{"formula": "Ge5Sn", "sg": "P-3m1", "xc": "GFN1-xTB (tight binding)", "average volume per atom [Å³ per atom]": 25.5}
{"formula": "Mg6ZnSn", "sg": "Amm2", "xc": "r2SCAN", "electron-phonon coupling constant λ": 0.491, "mean free path of electrons at 300 K [nm]": 8.480}
{"formula": "Mg3Zn3HfO8", "sg": "C2/m", "xc": "SOGGA", "theoretical E_g [eV]": 1.88}
{"formula": "TlSnCl3", "sg": "R-3", "xc": "r2SCAN+rVV10", "average volume per atom [Å³ per atom]": 31.3}
{"formula": "NaCl-type ZnSe", "measured": "ZnSe (F-43m): volume = 22.55 Å³/atom (diffraction)", "xc": "r2SCAN", "average volume per atom [Å³ per atom]": 18.8}
{"formula": "NbMnFeSn", "sg": "F-43m", "xc": "SCAN", "average volume per atom [Å³ per atom]": 14.1}
{"formula": "β-Al2TiO5", "sg": "Cmcm", "case": "+1% uniaxial strain along [001]", "xc": "r2SCAN", "remark": "without LO-TO splitting", "highest phonon wavenumber at q = 0 (without LO–TO splitting) [1/cm]": 891}
{"formula": "SrMgSSe", "sg": "R3m", "xc": "LC-ωPBE", "theoretical min. direct gap [eV]": 8.628}
{"formula": "Mg2Si", "sg": "Fm-3m", "case": "+2% biaxial strain in the (001) plane", "measured": "unstrained Mg2Si (Fm-3m): volume = 21.22 Å³/atom (diffraction)", "xc": "PET-MAD-S 1.6 (machine-learned potential)", "average volume per atom [Å³ per atom]": 21.8}
{"formula": "Na6Al2As3P", "sg": "Cm", "xc": "vdW-DF-C09", "Na3AlAs2–Na3AlP2 mixing energy (Ibam endmembers as reference) [meV atom⁻¹]": 0.778}
{"formula": "LaIrCuZn", "sg": "R3m", "xc": "MACE-MPA-0 (machine-learned potential)", "remark": "without LO-TO splitting", "highest phonon wavenumber at q = 0 (without LO–TO splitting) [1/cm]": 204}
{"formula": "Cr3Si-type Mo3Al", "xc": "rSCAN", "average DOS within approximately ±0.4 eV of the Fermi level [states/eV per atom]": 0.426}
{"formula": "Hf6NiGe2", "sg": "P-62m", "xc": "optB86b-vdW", "remark": "doubtful: it includes the strain energy of another functional's geometry", "formation energy [eV/atom]": -0.54}
{"formula": "Na2MgZrSe4", "sg": "P2/m", "case": "+1% biaxial strain in (010), no Poisson relaxation", "xc": "HSE12", "theoretical min. direct gap [eV]": 1.766}
{"formula": "LaMg3", "sg": "P63/mmc", "xc": "optB88-vdW", "average DOS within approximately ±0.2 eV of the Fermi level [states/eV per atom]": 0.968}
{"formula": "Ti3N4", "sg": "C2/m", "measured": "Ti3N4 (phase not stated): optical gap = 0.93 eV", "xc": "r2SCAN0", "theoretical E_g [eV]": 1.96}